1. Sn<sub>2</sub>GePb<sub>5</sub> [P3m1, #156]: LAK cell volume per atom 41.2 A^3/atom
2. ZnRh<sub>2</sub>Ti [Pmmm, #47]: optB86b-vdW enthalpy of formation -0.74 eV atom⁻¹
3. InCu<sub>4</sub>La [F-43m, #216], -1% equibiaxial strain in (001): DFT (PBEsol) E(ε) − E(0) 1.429 meV/atom, average of the two in-plane principal stresses (tension taken as positive) -1.300 GPa
4. Pd<sub>3</sub>NiPt<sub>4</sub>Si<sub>4</sub> [I-42m, #121]: DFT (PBEsol) (remark: without LO-TO splitting) ω<sub>max</sub>(Γ) 463 1/cm
5. Mg<sub>5</sub>OSe<sub>4</sub> [I-4m2, #119]: r2SCAN meta-GGA lowest Γ-point phonon frequency excluding acoustic modes (imaginary reported as negative) 51.09 1/cm
6. In<sub>2</sub>SrO<sub>4</sub> [C2, #5]: r2SCAN+D3(BJ) ⟨ε<sub>∞</sub>⟩ 4.034, long-wavelength index of refraction (isotropic average) 2.009
7. Ti<sub>4</sub>O [Pm-3m, #221], fixed Zr<sub>4</sub>O cell: r2SCAN+SOC electronic DOS in a window of about ±0.2 eV centered on the Fermi energy 0.874 states/eV per atom
8. PdNiNb<sub>2</sub>Ta<sub>2</sub> [P4mm, #99]: HSE06 hybrid DFT (remark: doubtful: the k-mesh, or the interpolation on it, may be too coarse) frequency of the highest optical mode at Γ in the computed cell 257.4 1/cm
9. ScNi3B2 [P6/mmm]: HSE06 hybrid DFT cell volume per atom 10.3 A^3/atom
10. CdB<sub>2</sub>ZrS<sub>3</sub>O<sub>3</sub> [P1, #1]: r2SCAN meta-GGA enthalpy of formation -1.79 eV atom⁻¹
11. In<sub>4</sub>PAsSb<sub>2</sub> [R3m, #160], at p = 0.5 GPa: DFT (PBEsol) lowest Γ-point phonon frequency excluding acoustic modes (imaginary reported as negative) 27.20 1/cm
12. In<sub>7</sub>PAs<sub>6</sub> [R3m, #160]: SevenNet-0+D3(BJ) (machine-learned potential) enthalpy of formation -0.17 eV atom⁻¹
13. Hf3NbBi2P2 [P3m1], on the lattice of Hf3ZrBi2P2: DFT (PBEsol) electronic DOS in a window of about ±0.2 eV centered on the Fermi energy 0.353 states/eV per atom
14. CdSr<sub>2</sub>O<sub>3</sub> [I4/mmm, #139]: MACE-MPA-0 (machine-learned potential) lowest Γ-point phonon frequency excluding acoustic modes (imaginary reported as negative) 50.75 1/cm
15. CaCd3F8 [Pm-3m]: vdW-DF-cx mixing energy relative to CaF<sub>2</sub> and CdF<sub>2</sub> in the Fm-3m structure -5.711 meV/atom
16. B<sub>5</sub>N<sub>3</sub>Sb<sub>2</sub> [Imm2, #44]: TASK electronic DOS in a window of about ±0.2 eV centered on the Fermi energy 0.126 states/eV per atom
17. PbBrI [P2<sub>1</sub>/m, #11], -2% equibiaxial strain in (100): rVV10 (remark: without LO-TO splitting) ω<sub>max</sub>(Γ) 123 1/cm
18. AlGeP [Cm, #8]: DFT (PBEsol) frequency of the highest optical mode at Γ in the computed cell 429.7 1/cm
19. PtTeBr<sub>2</sub> [P2<sub>1</sub>/m, #11]: DFT-LDA (remark: doubtful: it includes the strain energy of another functional's geometry) enthalpy of formation -0.56 eV atom⁻¹
20. Ti5V [P-62m]: DFT (PBEsol) electronic DOS in a window of about ±0.2 eV centered on the Fermi energy 1.506 states/eV per atom
21. Sn2TiS6 [C2/m], on the lattice of Sn2TiSe6: rVV10 lowest Γ-point phonon frequency excluding acoustic modes (imaginary reported as negative) -141.5 1/cm
22. Li<sub>2</sub>Rb<sub>2</sub>SeTe [P4mm, #99]: HSE06 hybrid DFT electron band mass 0.26 m_e
23. ZnMgSi<sub>2</sub>P<sub>4</sub> [I-4, #82]: AK13 (remark: doubtful) electron band mass 0.45 m_e
24. MgHgSe2 [Pmn21]: PET-OMAD-S (machine-learned potential) lowest Γ-point phonon frequency excluding acoustic modes (imaginary reported as negative) 15.39 1/cm
25. Ni<sub>2</sub>TaSi<sub>2</sub> [I4/mmm, #139]: HSEsol cell volume per atom 12.3 A^3/atom
26. Hg<sub>3</sub>MgS<sub>4</sub> [C2/m, #12]: r2SCAN+rVV10+SOC (remark: doubtful) electron band mass 0.45 m_e
27. Ca2InGaAs2 [P4mm], at 3 GPa: r2SCAN-L cell volume per atom 24.3 A^3/atom
28. Cu<sub>2</sub>SrO<sub>4</sub> [I4<sub>1</sub>/a, #88]: DFT (PBEsol) cell volume per atom 11.9 A^3/atom
29. AlNaS<sub>2</sub> [R-3m, #166]: DFT (PBEsol) lowest Γ-point phonon frequency excluding acoustic modes (imaginary reported as negative) 142.3 1/cm, ⟨ε<sub>∞</sub>⟩ 5.328, mean κ<sub>lat</sub> (T = 300 K) 6.091 W/(m K), lattice thermal conductivity κ<sub>⊥</sub> (normal to c) at 300 K 7.575 W/(m K), c-axis phonon thermal conductivity κ<sub>ph</sub> at T = 300 K 3.123 W/(m K), mean phonon thermal conductivity κ<sub>ph</sub> at 300 K, excluding phonon-isotope scattering 6.118 W/(m K)
30. cubic HgTe [F-43m, #216], -0.5% uniaxial strain parallel to [110]: r2SCAN meta-GGA cell volume per atom 35.5 A^3/atom; vs observed: unstrained HgTe (F-43m): volume = 33.50 Å³/atom (diffraction)
31. In2Ga2AlAs5 [I-4m2], +1.6% biaxial strain in the (001) plane: PET-OMat-S (machine-learned potential) (remark: without LO-TO splitting) ω<sub>max</sub>(Γ) 338 1/cm
32. PtMoTiHf [P4mm, #99]: DFT (PBEsol) (remark: without LO-TO splitting) ω<sub>max</sub>(Γ) 285 1/cm